Calculated properties

silicon carbide (SiC) (P3m1, no. 156), under biaxial strain of -0.75% in the (0001) plane | r2SCAN+D4 | volume: 10.5 Å³ per atom [experiment: unstrained SiC (R3m): volume = 10.34 Å³/atom (diffraction)]
α-tantalum hemicarbide, at p = 9 GPa | PBEsol | bulk modulus: 311 GPa
Cd2MgS3 (I-4m2, no. 119) | PBE | formation energy: -0.89 eV per atom
CsCl-type AuLu | r2SCAN | volume: 21.5 Å³ per atom [experiment: volume = 21.35 Å³/atom (diffraction)]